Calculated properties

According to optB88-vdW, orthorhombic TiMoN₂ (Pnnm) has an average DOS within approximately ±0.2 eV of the Fermi level of 0.396 states/eV per atom.
At the r2SCAN level, Ru2AlSi (Fm-3m) (+1% uniaxial strain along [110]) shows an average DOS within approximately ±0.2 eV of the Fermi level of 0.392 states/eV per atom, an average vF of 6.618 10⁵ m/s, an energy relative to the unstrained structure of 1.324 meV atom⁻¹ and a stress along the uniaxial loading direction (positive for tension) of 3.321 GPa.
According to WC, fcc copper has an average DOS within approximately ±0.2 eV of the Fermi level of 0.299 states/eV per atom and an average vF of 10.87 10⁵ m/s.
At the HSE06 level, orthorhombic Ta₂NbWRu₂ (Cmmm) (+3% uniaxial strain along [001], other dimensions held) shows an average DOS within approximately ±0.2 eV of the Fermi level of 0.457 states/eV per atom, an energy relative to the unstrained structure of 19.62 meV atom⁻¹ and a stress along the uniaxial loading direction (positive for tension) of 12.26 GPa.
At the PBEsol level, monoclinic Mg₂ScPd₂ (C2/m) shows an average DOS within approximately ±0.2 eV of the Fermi level of 0.483 states/eV per atom.
According to AM05, orthorhombic iron monoaluminide (FeAl) (Imma) (at 2 GPa) has an average DOS within approximately ±0.2 eV of the Fermi level of 0.845 states/eV per atom, an average vF of 2.786 10⁵ m/s, a spin polarization near the Fermi level of -33.17 % and a maximum atom-resolved spin moment of 1.713 μB. Measurements on FeAl (Pm-3m) at ambient pressure find an ordered moment of 0 μB (for Fe).
At the TM level, RuPt7 (Fm-3m) shows an average DOS within approximately ±0.2 eV of the Fermi level of 1.579 states/eV per atom.
At the r2SCAN level, tetragonal CuTlTe₂ (I4̄2d) (-1.5% biaxial strain in the (001) plane, other dimensions held) shows an average DOS within approximately ±0.2 eV of the Fermi level of 0.063 states/eV per atom, an energy relative to the unstrained structure of 4.354 meV atom⁻¹ and an average in-plane stress (tensile positive) of -1.542 GPa.
At the r2SCAN level, orthorhombic TiRh₅ (Cmmm) shows an average DOS within approximately ±0.2 eV of the Fermi level of 1.002 states/eV per atom.
At the r2SCAN level, orthorhombic Ru₂GeSb (Pmc2₁) shows an average DOS within approximately ±0.2 eV of the Fermi level of 0.319 states/eV per atom.
According to r2SCAN+SOC, cubic VW (Fd3̄m) has an average DOS within approximately ±0.2 eV of the Fermi level of 0.924 states/eV per atom and an average vF of 4.901 10⁵ m/s.
According to MS-PBEl, PtGe (P213) has an average DOS within approximately ±0.2 eV of the Fermi level of 0.327 states/eV per atom.
According to HISS+SOC, WVC2 (R-3m) has an average DOS within approximately ±0.2 eV of the Fermi level of 0.390 states/eV per atom and an average vF of 7.678 10⁵ m/s.
According to r2SCAN, Ti2PdAu (Fm-3m) (on the lattice of Sc2PdAu) has an average DOS within approximately ±0.2 eV of the Fermi level of 0.981 states/eV per atom, an average vF of 3.408 10⁵ m/s, a spin polarization near the Fermi level of 30.79 % and a maximum atom-resolved spin moment of 1.091 μB.
According to r2SCAN+SOC, trigonal NiSbTe (P3m1) has an average DOS within approximately ±0.2 eV of the Fermi level of 0.387 states/eV per atom.
At the PBEsol level, tetragonal BaTeSe₂ (P4mm) (-2% biaxial strain in the (001) plane) (remark: doubtful: the k-points may have missed a band edge, or a crossing of bands) shows an average DOS within approximately ±0.2 eV of the Fermi level of 0.012 states/eV per atom.
At the r2SCAN level, orthorhombic TaNbGe (Fmmm) (+2% uniaxial strain along [001], other dimensions held) shows an average DOS within approximately ±0.2 eV of the Fermi level of 0.635 states/eV per atom, an energy relative to the unstrained structure of 7.002 meV atom⁻¹ and a stress along the uniaxial loading direction (positive for tension) of 6.481 GPa.
According to r2SCAN, W2Co3Al (Cmmm) (remark: doubtful: a missing or small moment may come from starting with too little spin, or none) has an average DOS within approximately ±0.2 eV of the Fermi level of 0.625 states/eV per atom.
According to LDA, Ti3Mo (Immm) has an average DOS within approximately ±0.2 eV of the Fermi level of 1.368 states/eV per atom and an average vF of 2.765 10⁵ m/s.
At the r2SCAN+rVV10 level, monoclinic Cd₂Pb₂BiAs₃ (C2) shows an average DOS within approximately ±0.2 eV of the Fermi level of 0.065 states/eV per atom.
According to LDA, orthorhombic TaMoAs₂ (Imm2) (-2% biaxial strain in the (100) plane) has an average DOS within approximately ±0.2 eV of the Fermi level of 0.360 states/eV per atom, an average vF of 4.800 10⁵ m/s, an energy relative to the unstrained structure of 12.81 meV atom⁻¹ and an average in-plane stress (tensile positive) of -6.254 GPa.
According to HSE06, BaCoCuP2 (I-4m2) has an average DOS within approximately ±0.2 eV of the Fermi level of 0.460 states/eV per atom, a G_VRH of 38.16 GPa, a Young's modulus (Voigt–Reuss–Hill average) of 97.63 GPa, a c11 of 151.8 GPa, a c12 of 28.58 GPa and a c13 of 51.26 GPa.
At the WC level, trigonal MgCd₂Sb₂ (P3̄m1) shows an average DOS within approximately ±0.2 eV of the Fermi level of 0.213 states/eV per atom.
According to PBEsol, VCu7 (Fm-3m) has an average DOS within approximately ±0.2 eV of the Fermi level of 0.644 states/eV per atom, a spin polarization near the Fermi level of 25.35 %, a G_VRH of 49.73 GPa, a Young's modulus (Voigt–Reuss–Hill average) of 135.1 GPa, a c11 of 189.6 GPa and a c12 of 144.2 GPa.